Calculations on rhombohedral Ge₇Si₃ (R3m) (+1% biaxial strain in the (11-20) plane) with GFN1-xTB (tight binding) yield an energy relative to the unstrained structure of 2.047 meV atom⁻¹ and a half-trace of the in-plane stress tensor (compression negative) of 1.359 GPa. Measurements on unstrained Al4C3 (R-3m) find a band gap of 3.0 eV (approximate value). With WC, we obtain for rhombohedral Al₄C₃ (R3̄m) (+1.5% biaxial strain in the (0001) plane) a calculated Eg of 1.23 eV. With HSE06, we obtain for orthorhombic RuTiPb₂O₆ (Pmm2) (+1.6% biaxial strain in the (001) plane) a total magnetic moment per atom of 0.20 μB per atom. Calculations on monoclinic Sc₄BN₅ (C2/m) with r²SCAN+rVV10 yield a hole effective mass mh* harmonically averaged over directions of 0.373 m_e. Measurements on BiIn (P4/nmm) find a volume of 29.88 Å³/atom (diffraction). Calculations on tetragonal BiIn (P4/nmm) with MACE-MPA-0 (machine-learned potential) yield a volume per atom of 31.8 Å3/atom. When unstrained PdCo (Fm-3m) is measured, the saturation moment per atom is 1.16 μB (extrapolated to 0 K and infinite field, magnetic induction). With PBEsol, we obtain for orthorhombic PdCo (Pmmn) (+1.5% biaxial strain in the (010) plane) a total magnetic moment per atom of 1.06 μB per atom. With PET-MAD-S 1.6 (machine-learned potential), we obtain for trigonal Cd₄S₃Te (P3m1) a Hill-averaged shear modulus GH of 15.55 GPa, a VRH Young's modulus of 42.52 GPa, a second-order elastic constant C11 of 75.41 GPa, a second-order elastic constant C12 of 44.97 GPa, a second-order elastic constant C13 of 39.18 GPa and a second-order elastic constant C33 of 82.06 GPa. Experiment gives unstrained ZnS (15R, R3m) a = 3.82, c = 46.8 Å (hexagonal axes). Experiment gives unstrained ZnS (phase not stated) a density of 4 g/cm³ (pigment). With PBEsol, we obtain for 18R-ZnS (R3m) (+0.5% uniaxial strain along [0001]) a unit-cell parameter a of 3.783 angstrom, a c-axis length of 56.04 angstrom, a volumetric mass density of 4.194 g/cm^3, a ⟨dNN⟩ of 2.321 angstrom, a minimum first-shell distance around Zn of 2.321 angstrom and a longest Zn bond length in the first coordination shell of 2.329 angstrom. When unstrained AlHf (Cmcm) is measured, the density is 9.042 g/cm³ (X-ray). With PBEsol, we obtain for hexagonal AlHf (P6̄m2) (+1% uniaxial strain along [1-100]) a unit-cell parameter a of 3.043 angstrom, a c-axis length of 4.813 angstrom, a volumetric mass density of 8.910 g/cm^3, a ⟨dNN⟩ of 2.971 angstrom, a minimum first-shell distance around Hf of 2.971 angstrom and a longest Hf bond length in the first coordination shell of 3.043 angstrom. Calculations on GeSiO4 (P21) (+0.8% biaxial strain in the (001) plane) with HSE06@PBE yield a calculated Eg of 6.09 eV. With PBEsol, we obtain for monoclinic Ti₂HfSiO₈ (P2/m) a hole effective mass mh* harmonically averaged over directions of 1.805 m_e. With PBE, we obtain for rhombohedral Sc₃YO₆ (R3) a hole effective mass mh* harmonically averaged over directions of 1.118 m_e. Calculations on tetragonal Al₂FeLaO₆ (P4/mmm) with LAK (remark: not the ground state; doubtful: it includes the strain energy of another functional's geometry) yield an E_f of -2.75 eV atom⁻¹. Calculations on VMoSSe3 (P3m1) with LDA (remark: doubtful) yield an E_f of -0.82 eV atom⁻¹. Calculations on EuSrO2 (P4/mmm) with HSE06 yield a total magnetic moment per atom of 1.75 μB per atom. Calculations on trigonal Al₂ScInN₄ (P3m1) with r2SCAN yield a calculated lowest direct bandgap of 2.100 eV. With SevenNet-0 (machine-learned potential), we obtain for rutile SnO2 (P42/mnm) (-2% biaxial strain in the (110) plane) an energy relative to the unstrained structure of 14.80 meV atom⁻¹ and a half-trace of the in-plane stress tensor (compression negative) of -9.864 GPa. With PBE, we obtain for rhombohedral PtCrK₄F₁₂ (R3̄m) (remark: doubtful) an electronic density of states near the Fermi level (within about 0.4 eV) of 0.217 states/eV per atom. With LAK, we obtain for monoclinic Nb₇TaN₈ (P2/m) (remark: doubtful: it includes the strain energy of another functional's geometry) an E_f of -1.01 eV atom⁻¹. Calculations on Pd3Ni3GeSi2 (P-6) (at 8 GPa) with PBEsol yield a volume per atom of 12.2 Å3/atom. With revPBE, we obtain for tetragonal SnCs₂ClI₅ (I4mm) a calculated Eg of 0.78 eV. In the lab, LaRbS2 (R-3m) shows a band gap of 3.84 eV (doped, band edge in photoluminescence excitation). Calculations on rhombohedral LaRbS₂ (R3̄m) (-1.6% uniaxial strain along [0001]) with PBE+D3(BJ) yield a calculated Eg of 2.46 eV. With PBEsol, we obtain for rhombohedral Pb₂BiLiO₆ (R3) (-1.5% biaxial strain in the (0001) plane) (remark: doubtful) an average electron effective mass of 2.36 m_e. With PBE, we obtain for trigonal ZnMgO₂ (P3m1) (-2% uniaxial strain along [0001]) a volume per atom of 12.3 Å3/atom. Calculations on tetragonal Ga₄P₂AsSb (P4̄2m) with PBE yield a volumetric mass density of 4.711 g/cm^3, a ⟨dNN⟩ of 2.460 angstrom, a unit-cell parameter a of 5.738 angstrom, a c-axis length of 5.755 angstrom and an average nearest-neighbor distance at the 4-coordinate Ga site of 2.489 angstrom. Calculations on a two-dimensional crystal of NiO (+0.8% uniaxial strain in its plane, at right angles to a shortest lattice vector) with rigid-ion Morse (force field) yield an energy relative to the unstrained structure of 0.960 meV atom⁻¹ and a uniaxial stress (tension positive) of 0.952 N/m. Calculations on cubic Co₄TaNb (F4̄3m) with SevenNet-0 (machine-learned potential) yield a volume per atom of 12.8 Å3/atom. With PET-OMAD-S (machine-learned potential), we obtain for monoclinic V₂NbTaO₁₀ (Pm) (+1.2% biaxial strain in the (100) plane) a volume per atom of 13.1 Å3/atom. With PBE, we obtain for Ca4Sc2Mn2O11 (P4/mmm) (on the lattice of Ca4Al2Mn2O11) a total magnetic moment per atom of 0.32 μB per atom. With rev-vdW-DF2, we obtain for trigonal PbSiCSn (P3m1) (at 1 GPa) a unit-cell parameter a of 3.295 angstrom, a c-axis length of 17.55 angstrom, a volumetric mass density of 7.365 g/cm^3, a ⟨dNN⟩ of 2.375 angstrom, a minimum first-shell distance around Si of 1.831 angstrom and a longest Si bond length in the first coordination shell of 1.986 angstrom. Calculations on monoclinic Sn₂TiHfS₈ (C2/m) with MACE-MPA-0+D3(BJ) (machine-learned potential) yield a Hill-averaged shear modulus GH of 29.07 GPa, a VRH Young's modulus of 74.82 GPa, a Voigt-Reuss-Hill Poisson ratio ν_VRH of 0.287, a polycrystalline P-wave velocity of 4.622 km s⁻¹, a transverse elastic wave velocity in the polycrystal of 2.527 km s⁻¹ and a Debye temperature ΘD from the average sound velocity of 299.9 K. In the lab, Si (P63/mmc) shows a = 3.8, c = 6.28 Å (δ, hP4, metastable, decompressed from β-Si). In the lab, Si (phase not stated) shows a density of 2.33 g/cm³ (77 K). With PBE, we obtain for hexagonal diamond Si (P63/mmc) a unit-cell parameter a of 3.856 angstrom, a c-axis length of 6.369 angstrom, a volumetric mass density of 2.275 g/cm^3, a ⟨dNN⟩ of 2.366 angstrom and a minimum pair distance r_min around Si sites of 2.366 angstrom.